formula; symmetry; system; functional; remark; result; measured
LaPdAuGe2(100) slab; P4/nmm, no. 129; d_slab = 4.4 Å; HSE; doubtful: it includes the strain energy of another functional's geometry; surface energy 1.1 J/m2; -
Ba2CrO3F(100) slab; P4/nmm, no. 129; d_slab = 7.9 Å; r²SCAN; -; surface energy 0.9 J/m2; -
Co2Ni3Cu(0001) slab; P-3m1, no. 164; d_slab = 6.1 Å; r2SCAN+rVV10; doubtful; spin polarisation near the Fermi level -81.26 %; -
TiS2; I41/amd; Fe substituting for Ti, 1 in 8; GGA-PBEsol; -; substitution energy 3.3 eV; -
NbTi3O8; Pmm2, no. 25; point defect V_Ti^0 (site 2 of 3), calculated in a cell of 24 atoms; r2SCAN+SOC; doubtful: a missing or small moment may come from starting with too little spin, or none; density of states within about 0.4 eV of the Fermi level 0.650 states/eV per atom; -
SrFeB; P4/nmm; (100) surface, 3.7 Å film; HSEsol; -; calculated band gap 0.0 eV; -
MnCrAlO4; Imma; neutral Al vacancy, 28-atom cell; r2SCAN+rVV10; -; "calculated widest gap near the Fermi level 1.745 eV; calculated gap between filled and empty levels 0.000 eV"; -
CaWO4; C2/c, no. 15; point defect Lu_Ca, 1 of 4 replaced; HSE; doubtful: differences from other cells or methods may come from unequal k-meshes, smearings or other settings; largest spin moment on one atom 0.434 μB; -
ordered Ba1.5Ca0.5Mg(101) slab; P4/mmm, no. 123; d_slab = 8.2 Å; r2SCAN+SOC; -; calculated band gap 0.0 eV; -
eta-AuSn4(100) slab; Ccce, no. 68; d_slab = 9.8 Å; r²SCAN; -; work function 4.3 eV; -
Fe5Co2Pt2Ni; P4mm, no. 99; -; HSE; doubtful: it includes the strain energy of another functional's geometry; formation energy -0.4 eV/atom; -
In2Al2BAs5; R3m, no. 160; point defect Hf_In (site 2 of 2), 1 of 8 replaced; GGA-PBEsol; -; calculated gap between filled and empty levels 0.000 eV; -
TaW2S4Se2; Cm, no. 8; two-dimensional crystal, 2L; r2SCAN+D3(BJ); -; "mean distance to the nearest neighbour 2.437 Å; height between the outermost atoms 9.500 Å; mean spacing of the layers 6.229 Å"; -
TiHfTaSe6; P3m1, no. 156; point defect H_i^0, calculated in a cell of 36 atoms; rVV10; -; density of states within about 0.4 eV of the Fermi level 0.434 states/eV per atom; -
ZrRu2Si2; I4/mmm, no. 139; point defect V_Ru^0, calculated in a cell of 25 atoms; HSE; -; density of states within about 0.4 eV of the Fermi level 0.308 states/eV per atom; -
ε-FeSi; P213, no. 198; -; HSE; -; "calculated widest gap near the Fermi level 1.460 eV; calculated gap between filled and empty levels 1.460 eV"; band gap 0.06 eV (electrical transport)
La3Ni3Ge2(001) slab; Cmcm, no. 63; d_slab = 7.9 Å; r²SCAN; -; "mean distance to the nearest neighbour 2.542 Å; distance between the film's outermost nuclei 5.539 Å; shortest distance between two atoms 2.327 Å"; -
BaCuSe2; P4/nmm; -; GGA-PBEsol; -; "elastic constant C33 86.69 GPa; elastic constant C44 16.98 GPa; Poisson's ratio (Hill average) 0.324; longitudinal speed of sound in a polycrystal 3.620 km/s; transverse speed of sound in a polycrystal 1.847 km/s; elastic Debye temperature 212.5 K"; -
TaCuZn2(110) slab; P4mm, no. 99; d_slab = 5.9 Å; r²SCAN; -; surface energy 1.9 J/m2; -
ordered ZrGe0.5Si0.5O4; P2/m, no. 10; -; GGA-PBEsol; -; electron effective mass 0.47 m_e; -
MgInSiN3; Cc, no. 9; point defect Ge_Si, 1 of 8 replaced; r²SCAN; -; "lattice constant a 9.911 Å; lattice constant b 5.725 Å; lattice constant c 5.143 Å; mean distance from the doped site to its 4 nearest neighbours 1.854 Å; change in volume per atom 0.868 %"; -
Cs2ZrCl4Br2(100) slab; C2/m, no. 12; d_slab = 12.8 Å; HSEsol; doubtful: it includes the strain energy of another functional's geometry; surface energy 0.1 J/m2; -
SnPt3SSe7; P3m1, no. 156; -; MS1; -; density of states within about 0.4 eV of the Fermi level 0.117 states/eV per atom; -
Pd3Sb2; Ibam, no. 72; -; rMS-RPBEl; doubtful: it includes the strain energy of another functional's geometry; formation energy -0.5 eV/atom; -